First-principles data

When tetragonal BaPd2Sb2 [P4/nmm, #129] is calculated with r²SCAN+rVV10, the calculated band gap is 0.0 eV.

We ran r²SCAN+rVV10 on monoclinic Na2SnSe3 [C2/m, #12] and found that its heat of formation is -0.9 eV per atom.

When rhombohedral GaCrV2O6 [R3, #146] is calculated with r²SCAN+U, the V/N is 10 A^3/atom.

When monoclinic BaMgP2S6 [P2_1, #4] is calculated with GGA-PBE, the heat of formation is -0.9 eV per atom.

We ran r²SCAN on PrMn3Te2O12 [P1] and found that its V/N is 12 A^3/atom.

When rhombohedral Zn3Fe2O6 [R3m, #160] is calculated with r²SCAN+U, the stabilization energy of the most stable spin configuration found, collinear or not, relative to the trial's own configuration is 12.8 meV per magnetic atom, the non-collinear energy gain ΔE at fixed cell and atomic positions is 12.6 meV per magnetic atom, the relative spin angle θ for the closest neighbors that are not collinear is 120 °, the energy gain of noncollinear order over the lowest collinear state is 11.0 meV per magnetic atom, the noncoplanar stabilization energy relative to the most stable coplanar or collinear spin configuration is 0.0 meV per magnetic atom and the stabilization energy of the lowest collinear or noncollinear state relative to the ferromagnet is 153 meV per magnetic atom.

We ran rev-vdW-DF2 on rhombohedral LiBaN [R-3m, #166] and found that its V/N is 21 A^3/atom.

We ran HSE06 on cubic KBaBi [F-43m, #216] and found that its calculated band gap is 1.2 eV.

We ran r²SCAN on tetragonal Fe6Zn2C [P4/mmm, #123] and found that its calculated band gap is 0.0 eV.

We ran GGA-PBE on orthorhombic K2AuP [Cmcm, #63] and found that its V/N is 29 A^3/atom. In the lab, it shows a volume of 27.90 Å³/atom (diffraction).

We ran r²SCAN on monoclinic KMoP2Se7 [C2, #5] and found that its ρ_calc is 3.88 g/cm³, its decomposition energy ΔEd (compound minus competing phases) is 82 meV/atom and its cohesive energy of the solid is 3.25 eV per atom.

We ran r²SCAN on orthorhombic BaPbHgF6 [Imm2, #44] and found that its V/N is 17 A^3/atom.

When tetragonal EuRhSi3 [I4mm, #107] is calculated with r²SCAN, the net spin moment is 0.0 μB/atom.

When trigonal AgBiS2 [P-31m, #162] is calculated with r²SCAN+D4, the net spin moment is 0.0 μB/atom.

We ran the Hubbard-I limit (on PBEsol, with multiplets scaled to measurement) on hexagonal EuPdAs [P6_3/mmc, #194] and found that its f-ion valence in the Hubbard-I approximation is 2.

When orthorhombic Cr3TcO8 [Cmmm, #65] is calculated with r²SCAN, the heat of formation is -2.1 eV per atom.

We ran r²SCAN+rVV10 on monoclinic AgTaCl7 [C2/m, #12] and found that its V/N is 27 A^3/atom.

We ran r²SCAN on RuVSe [F-43m] and found that its ρ_calc is 7.80 g/cm³, its decomposition energy ΔEd (compound minus competing phases) is 491 meV/atom, its cohesive energy of the solid is 4.71 eV per atom and its Fermi-level density of states is 0.59 per eV per atom.

When tetragonal Pd2AgGa [P4/mmm, #123] (compare: mixture) is calculated with LDA against the same mixture, the energy above the competing phase assemblage in the local-density approximation is 40 meV/atom.

We ran HSE06 on monoclinic K2MgNi3O8 [C2/m, #12] and found that its calculated Eg (direct) is 2.86 eV.

When monoclinic Ca4LaO(BO3)3 [Cm, #8] is calculated with GGA-PBE, the ρ_calc is 3.43 g/cm³, the decomposition energy ΔEd (compound minus competing phases) is -15 meV/atom and the cohesive energy of the solid is 6.42 eV per atom.

We ran r²SCAN on monoclinic Li2AgLuCl6 [C2, #5] and found that its ρ_calc is 3.70 g/cm³ and its cohesive energy of the solid is 3.79 eV per atom.

When AgBa2O3 [Immm] is calculated with r²SCAN, the ρ_calc is 6.55 g/cm³, the decomposition energy ΔEd (compound minus competing phases) is -44 meV/atom and the cohesive energy of the solid is 4.62 eV per atom.

We ran r²SCAN on BaCu4AlGe3 [Cmcm] and found that its V/N is 17 A^3/atom.

When Mg2Tl [Cmcm] is calculated with r²SCAN, the ρ_calc is 6.13 g/cm³, the cohesive energy of the solid is 1.88 eV per atom and the Fermi-level density of states is 0.358 per eV per atom. Measurements on Mg2Tl (Fe2P type, P-62m) find a density of 6.05 g/cm³ (powder, X-ray density).

We ran r²SCAN on monoclinic Ba2La2Cu2ZnSiO10 [Cc, #9] and found that its V/N is 14 A^3/atom.

When orthorhombic Mn7CoGa2 [Pmn2_1, #31] is calculated with r²SCAN, the largest atomic magnetic moment is 3.79 Bohr magnetons, the net magnetization is 0.00 T, the abs((N_↑ − N_↓)/(N_↑ + N_↓)) at EF is 0.0 % and the magnetic energy difference ΔE = E_other − EFM (lowest-energy other order) is -112 meV per magnetic atom.

When tetragonal RbFeF4 [P4/mmm, #123] is calculated with r²SCAN+U, the net spin moment is 0.0 μB/atom.

We ran r²SCAN on tetragonal ErFe4P2 [P4_2/mnm, #136] (remark: 4f moments left out) and found that its largest atomic magnetic moment is 2.67 Bohr magnetons, its net magnetization is 1.25 T, its abs((N_↑ − N_↓)/(N_↑ + N_↓)) at EF is 62 % and its magnetic energy difference ΔE = E_other − EFM (lowest-energy other order) is 43 meV per magnetic atom.

When orthorhombic LiEuCl3 [Cmcm, #63] is calculated with r²SCAN+rVV10, the heat of formation is -2.5 eV per atom.

We ran GGA-PBE on Mn4B3 [C2/c] and found that its heat of formation is -0.4 eV per atom.

We ran r²SCAN on tetragonal ZrTa2Ni9 [I4/mmm, #139] and found that its G is 93 GPa and its Young's modulus E is 245 GPa.